{"compound": "Pt2GeSi", "space_group": "Pmn21, no. 31", "method": "GGA-PBEsol", "volume [Å³ per atom]": 16}
{"compound": "Ca3Hg2", "system": "thin (100)-oriented layer, approx. thickness 8 Å, Mg instead of the outermost Hg", "method": "GGA-PBEsol", "remark": "doubtful", "density of states within about 0.2 eV of the Fermi level [states/eV per atom]": 0.736}
{"compound": "WMoS3Te", "space_group": "P3m1", "system": "I substituting for Te, 1 in 4", "method": "PBE+D3(BJ)", "calculated widest gap near the Fermi level [eV]": 0.278, "calculated gap between filled and empty levels [eV]": 0.000}
{"compound": "α-stannous oxide", "space_group": "P4/nmm, no. 129", "system": "N_O, 1 in every 16 substituted", "method": "r²SCAN", "density of states within about 0.4 eV of the Fermi level [states/eV per atom]": 0.083}
{"compound": "TiO2 (titania)", "system": "thin (101)-oriented layer, approx. thickness 10 Å, Se instead of the outermost O", "method": "LAK", "ionization potential [eV]": 6.7}
{"compound": "CdHgZnTe3 (100)", "space_group": "Imm2, no. 44", "system": "4.5 Å thick film", "method": "HSE06@PBE", "ionization potential [eV]": 5.6}
{"compound": "CaCH2O3Cl", "space_group": "C2/m", "system": "Mg substituting for Ca, 1 in 4", "method": "r²SCAN", "substitution energy [eV]": 2.2}
{"compound": "WMo2S3Se3", "space_group": "Cm, no. 8", "system": "Br_Se (next to 3 Mo), 1 in every 9 substituted", "method": "PET-OMat-S+D3(BJ) (machine-learned potential)", "substitution energy [eV]": 0.5}
{"compound": "Nb2C (niobium subcarbide)", "space_group": "P-3m1, no. 164", "system": "(11-20) face, 7.8 Å thick film", "method": "GGA-PBEsol", "remark": "doubtful: it includes the strain energy of another functional's geometry", "surface energy [J/m²]": 3.3}
{"compound": "Y2C (diyttrium carbide)", "system": "thin (11-20)-oriented layer, approx. thickness 7 Å, Ti instead of the outermost Y", "method": "GGA-PBEsol", "density of states within about 0.2 eV of the Fermi level [states/eV per atom]": 1.129, "spin polarisation near the Fermi level [%]": 9.50, "largest spin moment on one atom [μB]": 0.331}
{"compound": "InGaAlAs3", "space_group": "P3m1", "system": "(11-20) surface, 8.2 Å film", "method": "PBE+D3(BJ)", "calculated smallest direct gap [eV]": 1.294}
{"compound": "rhombohedral perovskite lanthanum aluminum oxide (11-20)", "system": "5.4 Å thick film", "method": "GGA-PBEsol", "calculated smallest direct gap [eV]": 3.770, "measured": "bulk LaAlO3 (R-3c): band gap 5.6 eV (single crystal, optical measurement)"}
{"compound": "GeSiO4 (010)", "space_group": "P21/c, no. 14", "system": "6.6 Å thick film", "method": "GGA-PBE", "ionization potential [eV]": 8.5}
{"compound": "MoSTe", "space_group": "Cm, no. 8", "system": "freestanding sheet, number of layers: 2", "method": "r²SCAN+rVV10", "electron affinity [eV]": 4.1}
{"compound": "PdSe2 (palladium diselenide)", "space_group": "Pa-3, no. 205", "system": "(001) face, 12.5 Å thick film", "method": "PET-OMAD-S (machine-learned potential)", "surface energy [J/m²]": 0.3}
{"compound": "Pb3SeTe2", "space_group": "Immm", "system": "(001) surface, 6.7 Å film", "method": "GGA-PBE", "work function [eV]": 4.4}